DFT results

BaMg2SbBi (space group P3m1)
functional: r2SCAN meta-GGA
unit-cell parameter a: 4.836 Å
c-axis length: 8.249 Å
volumetric mass density: 5.135 g/cm^3
mean NN distance: 3.042 Å

rhombohedral BaBiO3, +2.25% biaxial strain in the (11-20) plane, other dimensions held
functional: DFT (PBEsol)
avg. in-plane stress (+ = tension): 4.968 GPa

CaCl2N2 (space group C2/m), +2.4% biaxial strain in the (001) plane
functional: GW (G₀W₀@PBEsol)
theoretical direct band gap: 9.416 eV

rock-salt PbSe (space group Fm-3m), -3.6% uniaxial strain along [111], other dimensions held
functional: GFN1-xTB (tight binding)
E(ε) − E(0): 13.06 meV atom⁻¹
uniaxial stress (tension positive): -4.529 GPa

Al2Mg6Sr (space group P4/mmm)
functional: r2SCAN meta-GGA
density of states N(E) averaged over approximately EF ± 0.2 eV: 0.350 states/eV per atom

SrHgSn (space group P63mc), -1% uniaxial strain along [0001]
functional: r2SCAN meta-GGA
density of states N(E) averaged over approximately EF ± 0.2 eV: 0.125 states/eV per atom
E(ε) − E(0): 0.167 meV atom⁻¹
uniaxial stress (tension positive): -0.193 GPa

Fe2Gd (space group Fd-3m)
functional: r2SCAN meta-GGA
remark: not the ground state
net magnetization: 3.7 μB/atom
experiment: saturation moment per atom 1.12 μB (C15)

LuZr3 (space group Pmm2)
functional: DFT (PBEsol)
transverse elastic wave velocity in the polycrystal: 2.398 km/s
θD^el: 277.8 K

AlGePS (space group P3m1)
functional: HSE06+D3
V/N: 22 Å^3/atom

F3Mg3N (space group Pm-3m)
functional: optPBE-vdW
formation energy per atom: -2.8 eV per atom

InLa2Zn (space group Pmm2)
functional: PET-MAD-S 1.6 (machine-learned potential)
V/N: 28 Å^3/atom

Cd2SSe3Zn2 (space group Amm2)
functional: CAM-B3LYP
theoretical VBM–CBM gap: 4.3 eV

Hg2Li2PSb (space group R3m), -1% uniaxial strain along [1-100]
functional: PET-MAD-S 1.6 (machine-learned potential)
E(ε) − E(0): 0.277 meV atom⁻¹
uniaxial stress (tension positive): -0.468 GPa

cubic CaFeO3
functional: WC
density of states N(E) averaged over approximately EF ± 0.2 eV: 0.211 states/eV per atom
degree of spin polarisation around EF: -31.93 %
maximum atom-resolved spin moment: 2.798 Bohr magnetons
experiment: CaFeO3 (Pnma): ordered moment 3.5 μB (for Fe, the larger of two Fe moments, in a spiral model, at 15 K, by neutron diffraction, on a powder)

KBiTe2 (space group R-3m)
functional: DFT (PBEsol)
formation energy per atom: -0.6 eV per atom

O6Sc3V (space group R3)
functional: OFR2
remark: doubtful: it includes the strain energy of another functional's geometry
mixing enthalpy with respect to R-3c V2O3 and R-3c Sc2O3: 40.99 meV atom⁻¹

NiSi2Ta2 (space group Immm)
functional: AM05
density of states N(E) averaged over approximately EF ± 0.2 eV: 0.248 states/eV per atom

NbRhZr2 (space group P4/mmm)
functional: DFT (PBEsol)
remark: without LO-TO splitting
highest-frequency Γ mode without LO–TO splitting: 218 1/cm

AsBa2O6Sb (space group Fm-3m)
functional: DFT (PBEsol)
remark: doubtful: the cell and its end members may not have kept one structure
mixing enthalpy with respect to R-3 BaSbO3 and R-3 BaAsO3: 4.641 meV atom⁻¹

Al3InSb4 (space group Pmm2), -1.6% uniaxial strain along [100]
functional: r2SCAN meta-GGA
V/N: 31 Å^3/atom

AuPd (space group C2/m)
functional: rVV10
density of states N(E) averaged over approximately EF ± 0.2 eV: 0.883 states/eV per atom
⟨vF⟩: 3.283 10⁵ m/s

beta-BeO, -1% biaxial strain in the (110) plane
functional: r2SCAN meta-GGA
E(ε) − E(0): 2.475 meV atom⁻¹
avg. in-plane stress (+ = tension): -5.122 GPa

CaN2Zr (space group R-3m)
functional: r2SCAN+rVV10
theoretical VBM–CBM gap: 0.8 eV

CsRbPdH4 (space group P-4n2)
functional: SOGGA
me*: 1.10 mₑ